DFT results

1. cubic CdSc$_3$N in No. 221: r²SCAN+SOC computed band gap 0.00 eV
2. monoclinic CaGe$_3$S$_4$ in No. 6, (010) plane strained biaxially by -2.4%: GW (G0W0@r²SCAN) computed band gap 0.90 eV
3. monoclinic KTlAu$_4$Nb$_2$S$_8$ in No. 6: PBE0 computed band gap 2.87 eV
4. scheelite-type zirconium germanate: DD-r²SCANH+SOC computed band gap 6.68 eV
5. tetragonal GaAl$_2$P$_2$Sb in No. 119, at p = 2 GPa: HSE06 computed band gap 1.57 eV
6. tetragonal copper(I) tetrabromoaluminate in No. 82: HSE06 computed band gap 4.14 eV [measured: CuAlBr4 (P-42c): optical gap 4.39 eV (powder, diffuse reflectance onset)]
7. ErSi2 in I41/amd: PBEsol computed band gap 0.00 eV
8. SrPd3PtAg in R3m: WC computed band gap 0.00 eV
9. monoclinic NaHgSe in No. 12: r2SCAN computed band gap 1.68 eV
10. tetragonal ordered In$_{0.5}$Al$_{0.5}$P in No. 115, at p = 1.5 GPa: PBEsol computed band gap 1.31 eV [measured: In0.5Al0.5P (alloy, F-43m): smallest direct gap 2.61 eV (film, 6e+17 carriers per cm³, p-type cladding layer in laser structure, photoreflectance)]
11. Ti3Pt3PbSi2 in Imm2, on the lattice of Ti3Pt3GeSi2: LAK computed band gap 1.24 eV
12. SnPbGe2Si8 in P1, +1.2% biaxial strain in the (010) plane: TASK computed band gap 0.56 eV
13. ThCr2Si2-type SrCo$_2$Si$_2$, +1% (001) biaxial strain, out-of-plane dimension fixed: HSE06 computed band gap 0.00 eV
14. monoclinic K$_2$CoF$_2$Br$_2$ in No. 12, (001) plane strained biaxially by +2%: TPSSh computed band gap 3.17 eV
15. Cd2SbI in I-42d: LDA computed band gap 0.64 eV
16. AgP2 in P21/c, +2% biaxial strain in the (100) plane, other dimensions held: evGW0@r²SCAN computed band gap 1.16 eV
17. beta1-divanadium hydride: HSEsol computed band gap 0.00 eV [measured: VH0.5 (alloy): band gap 0 eV (a metal, no gap)]
18. orthorhombic VNO$_2$F$_6$ in No. 65: HSE06+D3(BJ) computed band gap 5.21 eV
19. α-Al$_4$SiC$_4$: LC-ωPBE computed band gap 6.75 eV [measured: band gap 2.4 eV (hexagonal, single crystal, UV-Vis-NIR transmittance)]
20. Sr6Ca2N4Se in R3m, -0.8% biaxial strain in the (0001) plane: HSE06 computed band gap 0.69 eV
21. trigonal ordered MgSe$_{0.5}$Te$_{0.5}$ in No. 156, (0001) plane strained biaxially by -0.5%: GW (G0W0@PBEsol) computed band gap 3.01 eV
22. trigonal Sc$_2$Zr$_3$N$_4$ in No. 164: PBEsol computed band gap 0.00 eV
23. monoclinic Sc$_2$InAlN$_4$ in No. 10, under uniaxial strain of +3.6% in the [100] direction, other dimensions fixed: evGW0@PBEsol computed band gap 2.74 eV
24. orthorhombic PdSe$_2$F in No. 20, ε_[100] = +1%, uniaxial: LDA computed band gap 0.00 eV